monoclinic AsLiSSe(010) surface in Cm, monoclinic, 5.3 Å thin film by HSEsol → ionization energy 5.66 eV
monoclinic LiNa3NpO5 in Cm, monoclinic by MACE-MPA-0 (machine-learned potential) → G_VRH 35.41 GPa, VRH Young's modulus 86.04 GPa, maximum zone-centre phonon frequency ω_max of the modelled cell 645.6 cm⁻¹, enthalpy of mixing ΔH_mix from the I4/m end members Na4NpO5 and Li4NpO5 7.245 meV per atom, Hill-averaged Poisson ratio 0.215, polycrystalline P-wave velocity 4.429 km/s
tetragonal IrNdP in I4_1md, tetragonal by HSE06 → theoretical energy gap 0.00 eV
tetragonal F3Li2Rb in I4/mmm, tetragonal by PET-MAD-S 1.6 (machine-learned potential) → frequency of the lowest Γ-point optical mode (negative values denote imaginary frequencies) 114.0 cm⁻¹
hexagonal PtSc3Si2Zn3(10-10) surface in P-62m, hexagonal, 16.9 Å thin film by HSE12s → electronic DOS in a window of about ±0.2 eV centered on the Fermi energy 0.271 states/eV per atom
rhombohedral BaCoO3 in R-3m, rhombohedral, neutral interstitial O (O_{i}), periodic cell with 30 atoms by r²SCAN → max. displacement of host atoms 0.723 Å
GaVO4 in Cmcm by PBEsol → compression modulus 104 GPa
Li2SnGeS4 in Cm, Sb substituting for Ge, 1 in 4 by LDA → theoretical energy gap between occupied and unoccupied states 0.030 eV
trigonal Cr3HfN6Ti2 in P3m1, trigonal, neutral missing N atom (V_{N}) (site 2 of 6), vs. pure elements, 48 atoms/cell by r²SCAN → E_form 3.10 eV
tetragonal TiZnZr4 in P4/mmm, tetragonal by HSE06 → theoretical energy gap 0.00 eV
rhombohedral Co3Ni2(10-11) surface in R-3m, rhombohedral, 4.2 Å thin film by PBEsol+DMFT → largest long-lived d-shell local moment in the paramagnetic state 1.365 μ_B, largest instantaneous d-shell moment m_inst 1.791 μ_B, quasiparticle mass renormalization 3.204
NbV2Ir5 in Amm2 by r²SCAN → volumetric mass density 16.80 g/cm³, average nearest-neighbor distance ⟨d_NN⟩ 2.682 Å, lattice constant a 4.405 Å, b lattice parameter 5.492 Å, unit-cell edge length c 9.444 Å, average bond length from V to its 12 closest atoms 2.720 Å
Ruddlesden-Popper Ba2O4Zr, Ca incorporated on the Ba sublattice (Ca_{Ba}), substituted fraction x = 1/10 by r²SCAN → theoretical largest spacing between adjacent energy levels near the Fermi level 3.671 eV, theoretical energy gap between occupied and unoccupied states 3.671 eV
orthorhombic Al4CuNi2(010) surface in Amm2, orthorhombic, 6.9 Å thin film by MS1 (remark: doubtful: it includes the strain energy of another functional's geometry) → γ_surf 2.04 J m⁻²
rhombohedral Bi2Se3 in R-3m, rhombohedral, C incorporated on the Se sublattice (C_{Se}) (3-fold site), x_C = 16.7% by HSE06+D3(BJ) → theoretical largest spacing between adjacent energy levels near the Fermi level 0.440 eV, theoretical energy gap between occupied and unoccupied states 0.024 eV [experiment: undoped Bi2Se3 (trigonal layered, R-3m): band gap 0.2 eV (optical measurement)]
CsRbCd2Sb2 in P4mm by r²SCAN → electronic DOS in a window of about ±0.4 eV centered on the Fermi energy 0.109 states/eV per atom
cubic PdSe2, Mo incorporated on the Pd sublattice (Mo_{Pd}), substituted fraction x = 1/8 by AM05 → electronic DOS in a window of about ±0.4 eV centered on the Fermi energy 0.580 states/eV per atom
hexagonal C3Mo2W in P-62m, hexagonal, P incorporated on the C sublattice (P_{C}), substituted fraction x = 1/18 by HSE06 → electronic DOS in a window of about ±0.4 eV centered on the Fermi energy 0.135 states/eV per atom
rhombohedral Mg3O8V2(0001) surface in R-3m, rhombohedral, 4.6 Å thin film by HSEsol (remark: doubtful: it includes the strain energy of another functional's geometry) → γ_surf 2.14 J m⁻²
orthorhombic GaIn2P2Sb(010) surface in Imm2, orthorhombic, 12.5 Å thin film by vdW-DF-C09 → theoretical energy gap 0.79 eV
MgCo3Al2, (110) film, about 8 Å thick, with Ga for the outermost Al by PBEsol → WF 4.49 eV
tetragonal Ga4Nb2Ti in I4/mmm, tetragonal by HISS → electronic DOS in a window of about ±0.4 eV centered on the Fermi energy 0.262 states/eV per atom
orthorhombic InNScZn in Cmcm, orthorhombic by WC → electronic DOS in a window of about ±0.4 eV centered on the Fermi energy 0.295 states/eV per atom
SrRhBi in P21/m, (010) surface, 4.5 Å film by r²SCAN → average nearest-neighbor distance ⟨d_NN⟩ 2.671 Å, slab thickness d between the centres of the outermost atoms 2.785 Å, minimum distance between any two atoms 2.598 Å